{"compound": "CaSnF6", "space_group": "P312", "system": "at 16 GPa", "method": "LDA", "average volume per atom [Å³/atom]": 11}
{"compound": "NaLi2P", "space_group": "R3m", "method": "SG4", "average volume per atom [Å³/atom]": 19}
{"compound": "A15 V3Sb", "space_group": "Pm-3n", "method": "PBEsol", "average volume per atom [Å³/atom]": 14, "observed": "volume = 14.71 Å³/atom (diffraction)"}
{"compound": "TiV₄AlC₂", "space_group": "P6̄m2", "method": "HSE06", "average volume per atom [Å³/atom]": 12}
{"compound": "Nb2Os", "space_group": "P-3m1", "method": "r2SCAN", "average volume per atom [Å³/atom]": 16}
{"compound": "Hf2TiSe3Te3", "space_group": "P3m1", "system": "+1.5% uniaxial strain along [11-20]", "method": "rVV10", "average volume per atom [Å³/atom]": 28}
{"compound": "Hf₂ZnN", "space_group": "R3̄m", "system": "+1.2% (0001) biaxial strain", "method": "optB86b-vdW", "average volume per atom [Å³/atom]": 16}
{"compound": "Pb₂Mn₂S₃Te", "space_group": "Pm", "method": "HSE06", "average volume per atom [Å³/atom]": 28}
{"compound": "K3Ag3P2", "space_group": "R-3m", "method": "PBEsol+D3(BJ)", "average volume per atom [Å³/atom]": 24}
{"compound": "Ti₄GaGeN₂", "space_group": "P6̄m2", "method": "LDA", "average volume per atom [Å³/atom]": 12}
{"compound": "MgHfO3", "space_group": "Cmcm", "method": "r2SCAN", "average volume per atom [Å³/atom]": 11}
{"compound": "delafossite AgAlO₂", "space_group": "R3̄m", "system": "-0.8% (0001) biaxial strain", "method": "OFR2", "average volume per atom [Å³/atom]": 11, "observed": "unstrained AgAlO2 (P63/mmc): volume = 11.09 Å³/atom (diffraction)"}
{"compound": "CaRhAl₄Si₂", "space_group": "P4/mmm", "method": "MS2", "average volume per atom [Å³/atom]": 18}
{"compound": "Hf₂VMo₂", "space_group": "R3̄m", "system": "+2.4% strain applied along the [112̄0] axis", "method": "r2SCAN", "average volume per atom [Å³/atom]": 17}
{"compound": "Mn₂CoIn", "space_group": "F4̄3m", "system": "-1.5% (111) biaxial strain", "method": "r2SCAN", "remark": "not the ground state", "average volume per atom [Å³/atom]": 14}
{"compound": "HfTiRuZn", "space_group": "I4/mmm", "method": "r2SCAN+SOC", "average volume per atom [Å³/atom]": 16}